DFT results

orthorhombic zirconium diarsenide (ZrAs$_{2}$) (space group Pnma), (010) surface, 5.5 Å film
functional: DFT (PBEsol)
vacuum work function: 4.3 eV

tetragonal Re$_{3}$MoO$_{12}$ (space group P4/mmm), F-on-O substitution (FO) (site 4 of 4), 1 in 24
functional: r2SCAN meta-GGA
energy of substitution: -1.1 eV

orthorhombic WIrO$_{4}$ (space group Cmmm), neutral O monovacancy (VO) (next to 2 Ir and 1 W), 24-atom cell
functional: DFT (PBE)
DOS within ~0.4 eV of E$_{F}$: 0.349 states/eV per atom

monoclinic MoCrSi$_{2}$ (space group P2$_{1}$)
functional: DFT (PBEsol)
shortest interatomic distance d$_{min}$: 2.340 Å

monoclinic Au$_{2}$P$_{3}$ (space group C2/m), Cd-on-Au substitution (CdAu) (2-fold site), 1 in 12
functional: PET-MAD-S 1.6+D3(BJ) (machine-learned potential)
energy of substitution: 0.1 eV

Cu2InAlO4 (space group C2/m), (010) surface, 4.6 Å film
functional: DFT (PBE)
ionization potential: 4.8 eV

Ga5AsSb4 (space group Cm)
functional: DFT (PBEsol)
shortest interatomic distance d$_{min}$: 2.466 Å

Al5Ga3B2As10 (space group R3m)
functional: PET-OMat-S (machine-learned potential)
G$_{H}$: 42.48 GPa
Hill Young's modulus E$_{H}$: 106.1 GPa
elastic constant C$_{11}$: 127.7 GPa
elastic constant C$_{12}$: 43.10 GPa
elastic constant C$_{13}$: 34.42 GPa
elastic constant C$_{33}$: 156.0 GPa

(110)-oriented cubic RuCoAl$_{2}$ surface (space group Fm$\bar{3}$m), 8.2 Å film
functional: DFT (PBEsol)
vacuum work function: 4.8 eV

TaWC (space group P3m1), (11-20) surface, 4.6 Å film
functional: DFT (PBEsol)
DOS within ~0.2 eV of E$_{F}$: 0.815 states/eV per atom

(11$\bar{2}$0)-oriented rhombohedral GaAl$_{4}$As$_{3}$Sb$_{2}$ surface (space group R3m), 4.2 Å film
functional: HSE06 hybrid DFT
conduction band minimum below the vacuum level: 3.5 eV

cubic palladium diselenide (PdSe$_{2}$) (space group Pa$\bar{3}$), (100) surface, 6.2 Å film
functional: DFT (PBE)
vacuum work function: 5.0 eV
measured: PdSe2 (puckered pentagonal layered, Pbca): work function = 4.88 eV (film, 20 layers, Kelvin probe force microscopy)

(100)-oriented orthorhombic Zr$_{2}$SiGe surface (space group Pmn2$_{1}$), 7.6 Å film
functional: DFT (PBEsol)
vacuum work function: 3.6 eV

rhombohedral zinc silicon nitride (ZnSiN$_{2}$) (space group R3m)
functional: DFT (PBE)
effective mass of electrons: 0.21 m₀

tetragonal Mg$_{2}$SnSiN$_{4}$ (space group I$\bar{4}$), Sb-on-Si substitution (SbSi), 1 in 4
functional: DFT (PBE)
unit-cell parameter a: 4.787 Å
cell length c: 9.092 Å
average bond length at the dopant site (4 nearest neighbors): 2.045 Å
relative change in volume per atom: 4.415 %

CaGe2 (space group P-3m1), (11-20) surface, 14.2 Å film
functional: rev-vdW-DF2
remark: doubtful: the k-mesh, or the interpolation on it, may be too coarse
vacuum work function: 4.3 eV

monoclinic Sn$_{2}$Si$_{3}$Ge$_{5}$ (space group Cm), neutral Si monovacancy (VSi) (next to 4 Ge), 30-atom cell, from the pure elements
functional: PET-OMAD-S (machine-learned potential)
E$_{f}$: 2.2 eV

Ta2O5 (space group Cmmm), (110) surface, 11.1 Å film
functional: DFT (PBEsol)
remark: doubtful
shortest interatomic distance d$_{min}$: 1.823 Å

δ-TiH2 (space group Fm-3m), (110) surface, 7.7 Å film
functional: DFT (PBEsol)
slab thickness between the outermost nuclei: 6.334 Å
shortest interatomic distance d$_{min}$: 1.782 Å

tetragonal Ti$_{3}$Pd$_{5}$ (space group P4/mmm), Sc-on-Ti substitution (ScTi) (next to 10 Pd and 4 Ti), 1 in 12
functional: DFT (PBEsol)
DOS within ~0.4 eV of E$_{F}$: 0.772 states/eV per atom

(010)-oriented orthorhombic TiTaNbC$_{3}$ surface (space group Imm2), 4.4 Å film
functional: r2SCAN meta-GGA
DOS within ~0.2 eV of E$_{F}$: 0.410 states/eV per atom

MgZnO$_{2}$, (010) thin film, about 11 Å thick ({10-10} on the underlying hexagonal axes), with Sn for the outermost Mg
functional: PW91
conduction band minimum below the vacuum level: 3.3 eV

(11$\bar{2}$0)-oriented trigonal Ga$_{3}$PAs$_{2}$ surface (space group P3m1), 9.9 Å film
functional: PBE0@PBE
theoretical E$_{g}$ (direct): 2.564 eV

cubic Ga$_{3}$BP$_{4}$ (space group P$\bar{4}$3m)
functional: DFT (PBE)
estimated Vickers hardness (empirical correlation): 9.461 GPa
isotropic aggregate V$_{P}$: 6.693 km s⁻¹
transverse sound velocity v$_{t}$ of the polycrystalline aggregate: 4.008 km s⁻¹
Debye temperature from elastic constants: 501.0 K